Calculated properties

1. BLiO4Pb (space group I-4): PBEsol E_form -1.72 eV atom⁻¹
2. CuIn4 (space group I4/mmm), uniaxially strained by +1% along [001]: PBE DOS within ~0.2 eV of EF 0.409 states/eV per atom, uniaxial stress σ (positive in tension) 0.134 GPa
3. O8Ti3Zr (space group C222), +1.6% biaxial strain parallel to (010): PBE strain energy Es 4.957 meV/atom, average in-plane normal stress (+ tensile, − compressive) 4.014 GPa
4. InGa3As2Sb2 (space group Amm2), +4.5% biaxial strain in the (010) plane, other dimensions held: r2SCAN average nearest-neighbor distance 2.629 Å, d_min(Sb–first shell) 2.657 Å, maximum first-shell bond length around antimony 2.830 Å
5. CdCoF4 (space group Cmmm), ferromagnetic configuration: HSE03 calculated bandgap energy 3.23 eV
6. Heusler AlRu2Ti: PBE lowest zone-centre optic mode frequency (negative when imaginary) 184.2 cm^-1
7. CoSnO3 (space group R-3): HSE06 (remark: not the ground state) magnetic moment per atom 0.00 μB per atom
8. AgAl3 (space group C2/m), C2/m starting geometry: PBE average volume per atom 16.8 Å³/atom
9. FeO3Ti (space group R3c), under 5 GPa pressure: revPBE magnetic moment per atom 0.80 μB per atom
10. FeCoGa2 (space group P4/mmm), on the lattice of FePtGa2: PBE (remark: doubtful) DOS within ~0.2 eV of EF 0.844 states/eV per atom, mean Fermi speed 2.411 10⁵ m/s, spin polarisation near the Fermi level -57.10 %, max. atomic spin moment ms 1.187 μB
11. Ge2IrNi3Si2 (space group I4mm): PBE average volume per atom 13.1 Å³/atom
12. CoFe (space group Imma): EAM (force field) average volume per atom 11.4 Å³/atom; vs experiment: CoFe (Pm-3m): volume 11.66 Å³/atom (diffraction)
13. AsGaInP (space group Pm), -3% biaxial strain parallel to (100): HSE06@PBE calculated bandgap energy 1.07 eV
14. AlAs3In2 (space group P-3m1): PBE DOS within ~0.4 eV of EF 0.446 states/eV per atom
15. AlBN2 (space group R3m): PBEsol E_form -1.06 eV atom⁻¹
16. NaCd (space group Pmmn): WC average volume per atom 23.9 Å³/atom